DFT results

We ran r2SCAN on Cu2MgSiS4 (I-4) and found that its E_f is -0.8 eV/atom.
We ran r2SCAN on Ca3Mn4O8 (No. 5) and found that its ρ is 4.20 g/cm3 and its cohesive energy is 5.22 eV/atom.
When calcium metagermanate perovskite (No. 62) is calculated with HSE06, the theoretical direct band gap is 3.96 eV.
We ran LDA against the same mixture on Au3AsSe3 (No. 161) (compare: mixture) and found that its LDA decomposition energy (compound minus competing-phase mixture) is 60 meV atom⁻¹.
In the lab, BiTeI (P3m1) shows a formation enthalpy of -82.58 kJ/mol (298 K, EMF data of Aliev and Babanly 2008). When bismuth telluroiodide (No. 156) is calculated with vdW-DF-cx, the E_f is -0.3 eV/atom.
We ran PBEsol+DMFT at 600 K with a fixed double counting on K2CoMnS4 (No. 5) (double counting: fixed, kelvin: 600) and found that its proportion of states on the magnetic ions at the poorer edge of the DMFT band gap, defined as 0 if the gap is absent or set by a broad band is 0.0 %.
When Co2CrO6 (No. 162) is calculated with r2SCAN+rVV10, the E_f is -1.3 eV/atom.
When Eu3Pd4Si4 (Immm) is calculated with r2SCAN, the atomic volume is 20 Å^3/atom.
We ran HSE06 on Ba2RhNbO6 (No. 225) and found that its theoretical electronic band gap is 2.9 eV.
Experimentally, CuScS2 (P3m1) has a volume of 18.40 Å³/atom (diffraction). We ran r2SCAN+D4 on CuScS2 (No. 156) and found that its atomic volume is 18 Å^3/atom.
When thallium aluminum sulfate (No. 166) is calculated with r2SCAN+rVV10, the E_f is -1.8 eV/atom.
We ran r2SCAN+U on LiMnVO4 (No. 74) and found that its maximum local moment m_max is 4.14 Bohr magnetons, its magnetization is 0.00 T and its energy advantage of parallel spin alignment over the best alternative arrangement is -18 meV per magnetic atom.
We ran r2SCAN on NaSeO3 (P21/m) and found that its atomic volume is 16 Å^3/atom.
Experimentally, B2O3 (amorphous) has a formation enthalpy of -297.6 kcal/mol (298 K, glass). When boron oxide (No. 145) is calculated with HSE06, the E_f is -2.4 eV/atom.
When Ni3SnBiS2 (No. 166) is calculated with r2SCAN, the atomic volume is 17 Å^3/atom.
We ran r2SCAN on TaNSe (Pmmn) and found that its magnetization M is 0.0 μB/atom.